crystal & symmetry & system & method & remark & average volume per atom [Å3/atom] & experiment \\
\hline
S2SiTi & Pmm2, #25 & - & PBE+D3(BJ) & - & 16.4 & - \\
B2 PdAl & Pm-3m & -1% biaxial strain in the (110) plane & PBEsol & - & 14.0 & - \\
Ba2Bi2LiNa & P-62m, #189 & - & PET-OMat-S (machine-learned potential) & - & 36.3 & - \\
O6Si2Sn & C222, #21 & - & PBE & - & 16.6 & - \\
GeHfCSn & P3m1 & - & rev-vdW-DF2 & - & 20.0 & - \\
Hf2O8SiZr & Cm, #8 & at 2.5 GPa & PBE & - & 12.4 & - \\
Ga2Se3TeTl2 & P3m1, #156 & - & PBE+D3(BJ) & - & 28.5 & - \\
HfO2 & P4_2/nmc, #137 & +1.6% biaxial strain in the (001) plane & SevenNet-l3i5 (machine-learned potential) & - & 11.5 & unstrained HfO2 (P21/c): volume 11.53 Å³/atom (diffraction) \\
SnZnO2 & P4mm & - & PBE+D3(BJ) & - & 16.7 & - \\
CoCsF5K2 & P4/mbm, #127 & - & PBE+U & - & 19.5 & - \\
CdHgTe2 & P3m1 & -3% uniaxial strain along [11-20] & Stillinger-Weber (force field) & - & 33.5 & - \\
WO3 & P1 & - & MACE-MPA-0 (machine-learned potential) & doubtful & 16.6 & WO3 (P21/c): volume 13.22 Å³/atom (diffraction) \\
rocksalt CTi & Fm-3m, #225 & at 2.5 GPa & r2SCAN & - & 10.1 & CTi (Fm-3m) at ambient pressure: volume 10.13 Å³/atom (diffraction) \\
C2NbW & P-6m2, #187 & - & PBEsol & - & 12.4 & - \\
GePb2 & I-4m2, #119 & - & PBE & - & 36.9 & - \\
ZrO2 & P42/nmc & -1% uniaxial strain along [110] & rigid-ion Morse (force field) & doubtful & 10.9 & unstrained ZrO2 (P42/nmc): volume 11.16 Å³/atom (diffraction) \\